DFT results

formula, space group, case, functional, remark, result, experiment
tetragonal Sr₂TiSnO₆, "P4/mmm, No. 123", at p = 9 GPa, DFT-PBE, -, calculated bandgap energy 3.15 eV, -
Al2PBi, R3m, -0.75% biaxial strain in the (11-20) plane, PET-OMat-S (machine-learned potential), -, total energy per atom referenced to zero strain 1.081 meV per atom; mean in-plane normal stress in the tension-positive convention -0.841 GPa, -
MnLa₂Se₂Te₂, -, isolated sheet, DFT-PBE, -, hole effective mass (harmonic mean over directions) 0.476 m₀; largest single-site spin moment (m_max) 4.449 μ_B, -
CsKAgScCl6, P4/nmm, -, DFT-PBEsol, -, calculated minimum direct energy gap 3.107 eV, -
trigonal ScBN₂, "P3̄m1, No. 164", -, DFT-PBEsol, -, "near-Fermi-level density of states (DOS, window half-width ≈ 0.4 eV) 0.279 states/eV per atom", -
β′-MoO₃, -, "(001) biaxial strain, ε = -0.5%", DFT (r2SCAN), -, volume 13.3 Å³/atom, unstrained MoO3 (P21/c): volume = 13.18 Å³/atom (diffraction)
hexagonal Rb₃Bi, "P6₃/mmc, No. 194", -, DFT-PBEsol, -, ΔHf -0.27 eV per atom, -
rhombohedral PbMg₂I₆, "R3m, No. 160", -, PBE+D3(BJ), -, me* 0.64 m₀, -
trigonal GaAlAsSb, "P3m1, No. 156", -, DFT (LDA), -, C13 28.53 GPa; C33 137.1 GPa; C44 29.64 GPa, -
cubic MgCr₂Te₄, "Fd3̄m, No. 227", at p = 5 GPa, DFT-PBE, -, Hill-averaged shear modulus GH 16.67 GPa; polycrystalline Young's modulus (Hill) 46.38 GPa; C11 83.10 GPa; C12 64.63 GPa; C44 24.75 GPa; largest single-site spin moment (m_max) 2.992 μ_B, -
rhombohedral Li₈PbO₆, "R3̄, No. 148", sheared by +6.75% between the [11̄00] and [0001] axes, DFT-PBEsol, doubtful, hole effective mass (harmonic mean over directions) 2.057 m₀, -
monoclinic B₄N₃P, "Cm, No. 8", "(001) biaxial strain, ε = +1.5%", DFT-PBEsol, without LO-TO splitting, highest phonon wavenumber at q = 0 (without LO–TO splitting) 1063 cm⁻¹, -
trigonal ordered Hg₀.₅Mg₀.₅Se, "P3m1, No. 156", -, DFT-PBE, -, volume 28.8 Å³/atom, -
orthorhombic CaMgMn₂Bi₄, "Pmm2, No. 25", -, DFT-PBEsol, -, volume 24.9 Å³/atom, -
tetragonal ordered Cd₀.₅Zn₀.₅O, "P4̄m2, No. 115", "ε_[100] = +1.5%, uniaxial", PET-MAD-S 1.6 (machine-learned potential), without LO-TO splitting, highest phonon wavenumber at q = 0 (without LO–TO splitting) 495 cm⁻¹, -
orthorhombic HfO₂, "Pca2₁, No. 29", -, SCAN, -, volume 10.9 Å³/atom, HfO2 (P21/c): volume = 11.53 Å³/atom (diffraction)
Co2PtSi6, P-3m1, -, DFT (LDA), -, volume 13.4 Å³/atom, -
α-B, "R3̄m, No. 166", "ε_[11̄00] = +3%, uniaxial", DFT-PBEsol, -, volume 7.3 Å³/atom, unstrained B (R-3m): volume = 7.32 Å³/atom (diffraction)
cubic Re₁₂Co₁₂Al₅, "I4̄3m, No. 217", -, DFT-PBE, -, volume 13.5 Å³/atom, -
ScHf2Nb, Pmm2, +1.5% biaxial strain in the (001) plane, DFT-PBE, -, volume 21.9 Å³/atom, -
cubic PbSnO₃, "Pm3̄m, No. 221", in the PbTiO₃ lattice, MACE-MPA-0 (machine-learned potential), -, wavenumber of the lowest-lying optical phonon at the Brillouin zone centre (negative if imaginary) -83.66 cm⁻¹, -
Na2Cd3Te4, P-43m, -, HSE06@PBE, -, calculated bandgap energy 1.66 eV, -
orthorhombic GeHf₂O₆, "C222, No. 21", -, PW91, -, me* 0.66 m₀, -
BaCaNb2O6, P4/mmm, -3% biaxial strain in the (001) plane, DFT-PBEsol, doubtful, "near-Fermi-level density of states (DOS, window half-width ≈ 0.2 eV) 0.239 states/eV per atom", -
HfNbN2, P-6m2, -, PET-OMat-S (machine-learned potential), -, incompressibility 288 GPa, -
ZnO, P42/mnm, +2% biaxial strain in the (001) plane, DFT (r2SCAN), -, hole effective mass (harmonic mean over directions) 0.529 m₀; total energy per atom referenced to zero strain 4.314 meV per atom; mean in-plane normal stress in the tension-positive convention 2.876 GPa, "unstrained ZnO (wurtzite, P63mc): hole mass = 0.59 m_e (single value)"
CaIrO3, Cmcm, -, DFT (r2SCAN), -, "near-Fermi-level density of states (DOS, window half-width ≈ 0.2 eV) 0.272 states/eV per atom; spin polarisation in the vicinity of the Fermi level -80.36 %; largest single-site spin moment (m_max) 0.627 μ_B", -
Li3SbTe3S, R3m, -, DFT-PBEsol, -, ΔHf -0.51 eV per atom, -
spinel MgGa₂O₄, "Fd3̄m, No. 227", -, HSE06@PBE, -, calculated bandgap energy 5.00 eV, -
monoclinic V₃Pb₂O₉, "Cc, No. 9", -, PBE+U, -, net magnetization 0.07 μ_B/atom, -
sudovikovite (PtSe₂), -, -, rev-vdW-DF2, -, incompressibility 60 GPa, -
SnPtS₄, -, "isolated sheet, isotropic in-plane strain of +0.5%", PET-OMat-S (machine-learned potential), -, total energy per atom referenced to zero strain 0.572 meV per atom; average in-plane stress (tensile positive) 0.477 N/m, -